Simulation summary

compound  space group  system  method  remark  result  observed
SnPtScLi  F-43m  -  HSEsol  -  theoretical smallest direct gap 1.757 eV  -
RbCa2Cl5  Immm  -  SCAN+rVV10  -  theoretical smallest direct gap 5.364 eV  -
Hf2As2Se  P-3m1  -  HSEsol  doubtful: the gap is so narrow that the bands may be crossed or inverted  theoretical smallest direct gap 0.739 eV  -
As4Se5  P21/m  at the lattice parameters of As4S5  HISS+SOC  -  theoretical smallest direct gap 1.773 eV  -
Tl3Ca3SeS2Cl3  Cm  -  r2SCAN+rVV10  -  theoretical smallest direct gap 3.076 eV  -
chalcopyrite SnCdAs2  I-42d  under biaxial strain of -1.5% in the (100) plane  HISS  -  theoretical smallest direct gap 0.668 eV; energy relative to the unstrained cell 3.378 meV/atom; mean in-plane stress, positive in tension -1.302 GPa  unstrained SnCdAs2 (I-42d): band gap = 0.26 eV
ZnPbS2  Pmn21  under 1 GPa  LC-ωPBE  -  theoretical smallest direct gap 6.389 eV  -
Ga5PAsSb3  Imm2  at the lattice parameters of Al5PAsSb3  r2SCAN  -  theoretical smallest direct gap 0.415 eV  -
delafossite CuLaO2  -  ε_biax = +2.4% in the (0001) plane, all other strains zero  r2SCAN  -  theoretical smallest direct gap 2.684 eV  -
ordered Sn0.25Si0.75  Pmn21  -  ωB97X  -  theoretical smallest direct gap 4.975 eV  -
SnAg2MgSe4  I-4  -  evGW0@r2SCAN  -  theoretical smallest direct gap 1.291 eV  -
AlGaIn2P4  P3m1  -  r2SCAN+D4  -  theoretical smallest direct gap 1.126 eV  -
Sc4In3N7  R3m  -3% uniaxial strain along [0001]  r2SCAN+SOC  -  theoretical smallest direct gap 1.873 eV  -
Rb2CsAs  Fm-3m  at the lattice parameters of CsK2As  PBE0  -  theoretical smallest direct gap 2.504 eV  -
PbZnSeTe  R3m  on the lattice of HgZnSeTe  B3LYP+SOC  -  theoretical smallest direct gap 1.744 eV  -
TaLi3S3Te  R3m  -  HSE06  -  theoretical smallest direct gap 3.740 eV; hole mass (harmonic mean over directions) 1.738 m_e  -
ScCuS2  P3m1  -  DD-RSH-CAM  -  theoretical smallest direct gap 3.144 eV  smallest direct gap = 2.3 eV (optical absorption)
InAl3P3As  Pmm2  -  SCAN  -  theoretical smallest direct gap 1.853 eV  -
W4S7Se  Cm  -  HSE06+D3(BJ)  -  theoretical smallest direct gap 2.006 eV  -
NiAs-type MgS  P63/mmc  -  vdW-DF-C09  -  theoretical smallest direct gap 3.570 eV  -
CuLa2LiO2S2  P-4m2  ε_biax = +1.6% in the (100) plane, all other strains zero  HISS  -  theoretical smallest direct gap 3.721 eV  -
ordered Mg0.75Zn0.25O  R-3m  -1.5% [0001] uniaxial strain  HSE06  -  theoretical smallest direct gap 5.342 eV  -
orthorhombic BaSi2  Pnma  -  PBEsol  -  theoretical smallest direct gap 0.732 eV  BaSi2 (Pnma): smallest direct gap = 1.39 eV (film, 500 nm, 295 K, direct absorption edge from photocurrent spectrum)
SiC  Pnnm  -  M05-2X  -  theoretical smallest direct gap 5.395 eV  SiC (cubic, F-43m): smallest direct gap = 6.0 eV (300 K)
Ti2LaKO6  C2/m  -2% [010] uniaxial strain  CAM-B3LYP+SOC  -  theoretical smallest direct gap 8.179 eV  -
Al2GaB2N5  Imm2  under 8 GPa  HSE06  -  theoretical smallest direct gap 4.178 eV  -
monoclinic InSe  -  -  r2SCAN+D3(BJ)  -  theoretical smallest direct gap 1.615 eV  InSe (hexagonal layered): smallest direct gap = 1.4 eV
arsenopyrite-type FeAsSe  -  -  HSE06  -  theoretical smallest direct gap 1.448 eV  band gap = 0.6 eV (arsenopyrite type, ceramic, thermal gap, from resistivity at 600-900 K, resistivity vs temperature)
Zn2CdMg3Se6  P3m1  -  TPSSh  -  theoretical smallest direct gap 2.067 eV  -
Zn4SeS3F4  P1  -  HSEsol  -  theoretical smallest direct gap 3.180 eV  -
LaCaNS  R3m  -  HSE06  -  theoretical smallest direct gap 2.971 eV  -
TaYO4  Cmc21  -  HSEsol  -  theoretical smallest direct gap 5.425 eV; hole mass (harmonic mean over directions) 1.946 m_e  TaYO4 (C2/c): band gap = 5.0 eV (transmittance)